Crystal, Symmetry, System, observed, Functional, Remark, Result
Li2MnN2, P-3m1, [1-100] axis strained uniaxially by +0.75%, -, PET-OMat-S (machine-learned potential), -, lowest zone-center optical phonon frequency (negative if imaginary) 289.0 cm-1
lanthanum yttriate (LaYO3), P3m1, ε_biax = +2.4% in the (0001) plane, -, PW91, doubtful, hole effective mass (harmonic mean over directions) 1.270 m₀
CdPbO2, -, isolated sheet, -, DFT-PBEsol, -, electron band mass 0.67 m₀
InGaS2, -, "isolated sheet, biaxial in-plane strain ε = -1%", -, DFT-HSE06, doubtful, IP 7.18 eV
PtCu2, P-3m1, -, -, DFT-PBEsol, -, density of states N(E) averaged over approximately EF ± 0.2 eV 0.346 states/eV per atom; ⟨vF⟩ 8.430 10⁵ m/s; ħω_p (directional average) 7.259 eV; in-plane Drude plasma frequency 7.712 eV; ωp ∥ c 6.255 eV; directionally averaged resistivity–mean free path product 8.049 10⁻¹⁶ Ω m²
β-zinc pyrovanadate, C2/m, -, -, DFT-PBE, -, density 3.986 g/cc; average distance from each atom to its closest neighbor 1.770 Å; unit cell dimension a 7.057 Å; lattice parameter b 8.467 Å; c 5.082 Å; conventional unit cell angle β 109.0 degrees
RuFeP6O18, P-1, -, -, DFT-r2SCAN, -, net magnetization 0.15 Bohr magnetons per atom
CuPt-ordered Ga2PAs, -, -, "GaP0.5As0.5 (alloy, F-43m): band gap 2.05 eV", GW (G₀W₀@PBE), -, theoretical band gap Eg 1.84 eV
TaNbFe4In2, R-3m, -1.2% biaxial strain in the (0001) plane, -, DFT-PBE, -, unit cell dimension a 4.277 Å; c 21.40 Å; density 10.68 g/cc; average distance from each atom to its closest neighbor 2.624 Å; minimum distance from Ta to its nearest neighbors 2.621 Å; distance from Ta to its farthest first-shell neighbor 2.679 Å
triiron silicide (Fe3Si), Pm-3m, -, Fe3Si (Fm-3m): saturation moment per atom 1.2 μB (saturation magnetization), DFT-PBEsol, -, net magnetization 1.51 Bohr magnetons per atom
Y6PbSn, P4/mmm, -, -, DFT-r2SCAN, -, formation energy from the elements -0.38 eV atom⁻¹
WSnS4, Imma, -, -, DFT-PBEsol, -, formation energy from the elements -0.48 eV atom⁻¹